| Formula | Space group | Theory | Remark | Average volume per atom [Å3/atom] | measured |
|---|---|---|---|---|---|
| orthorhombic Sc3Hf | Immm | r2SCAN | - | 23.8 | - |
| tetragonal MnTe | P42/mnm | HSE06 | not the ground state | 34.6 | MnTe (P63/mmc): volume = 25.70 Å³/atom (300 K, diffraction) |
| orthorhombic Hf2V2CN2 | Imm2 | LDA | - | 11.3 | - |
| trigonal CrSeTe | P3m1 | r2SCAN+rVV10 | - | 23.3 | - |
| trigonal Hf2Ti2CN3 | P-3m1 | OFR2 | - | 10.7 | - |
| cubic Pd3In | Pm-3m | r2SCAN | - | 16.0 | - |
| tetragonal RuRh3Al4 | P4/mmm | HSE12 | - | 13.0 | - |
| orthorhombic LaZnSi | Imma | MACE-MPA-0 (machine-learned potential) | - | 22.6 | - |